Computed values

With rVV10, we obtain for Rh3NiGa2 (P-3m1) (+1.5% shear strain between [0001] and [11-20]) a calculated E$_{g}$ of 0.0 eV.

Calculations on SrCu$_{2}$O$_{2}$ (I4$_{1}$/amd) (under uniaxial strain of +2% in the [001] direction) with GLLB-SC yield a calculated E$_{g}$ of 3.3 eV. In the lab, SrCu2O2 (I41/amd) shows an optical gap of 3.34 eV (at an unstated temperature, by spectroscopic ellipsometry, on a polycrystal).

With r2SCAN0, we obtain for Si$_{4}$C$_{3}$Ge (I$\bar{4}$2m) (at a pressure of 2.5 GPa) a calculated E$_{g}$ of 1.6 eV.

With r2SCAN, we obtain for Pb$_{3}$CdS$_{2}$Se$_{2}$ (R3m) (shear strain of +2.4% between the [11$\bar{2}$0] and [1$\bar{1}$00] directions) a calculated E$_{g}$ of 0.8 eV.

With rVV10, we obtain for H$_{2}$Pb$_{2}$Se$_{2}$BrCl (Cm) (remark: doubtful: the cell and its end members may not have kept one structure) an energy relative to the composition-weighted average of HPbSeBr and HPbSeCl in their C2/m forms of 0.006 meV/atom.

With HSE06, we obtain for ordered Rb$_{0.5}$Na$_{0.5}$BeP (P4mm) a calculated lowest direct band-gap energy E$_{dir}$ of 1.461 eV.

With LDA, we obtain for SrAl$_{2}$SnSi (I4mm) (remark: doubtful) a density of states within about 0.2 eV of the Fermi energy of 0.310 states/eV per atom.

Calculations on 4H hexagonal metallic silver (+2% isotropic strain within the (0001) plane) with r2SCAN (remark: doubtful) yield a total energy per atom referenced to zero strain of 7.034 meV/atom.